compound & symmetry & case & method & remark & result & lab value \\
\hline
Cu3Sn & P63/mmc & - & MACE-MPA-0 (machine-learned potential) & without LO-TO splitting & highest-frequency Γ mode without LO–TO splitting 194 cm⁻¹ & - \\
Pb$_4$S$_4$SeSn & R3m, #160 & (11$\bar{2}$0)-plane biaxial strain: -2.4% & SevenNet-l3i5 (machine-learned potential) & - & strain energy 8.799 meV/atom; half-trace of the in-plane stress tensor (compression negative) -2.221 GPa & - \\
Si$_3$SrZn & I4mm, #107 & - & PBE & - & bulk modulus B$_0$ 66 GPa & - \\
zinc-blende ScN & F-43m & - & PBEsol & - & isotropic Poisson ratio (VRH) 0.365; longitudinal acoustic velocity (polycrystalline average) 7.769 km s⁻¹; polycrystalline shear wave velocity 3.583 km s⁻¹; elastic-constant Debye temperature T$_D$ 496.4 K & ScN (Fm-3m): Debye temperature 721 K \\
L12 LaPd$_3$ & Pm$\bar{3}$m, #221 & - & SCAN & - & atomic volume 18 A^3/atom & volume 18.98 Å³/atom (diffraction) \\
C$_2$O$_4$Pb & P$\bar{1}$, #2 & (001)-plane biaxial strain: +1% & rev-vdW-DF2 & - & calculated E$_g$ 2.7 eV & - \\
GeO$_8$Si$_3$ & C2/m, #12 & (100)-plane biaxial strain: +2% & PET-OMAD-S (machine-learned potential) & - & atomic volume 8 A^3/atom & - \\
39R-SiC & R3m & +3% biaxial strain in the (11-20) plane & EDIP (force field) & - & atomic volume 11 A^3/atom & unstrained SiC (P3m1): volume 10.35 Å³/atom (diffraction) \\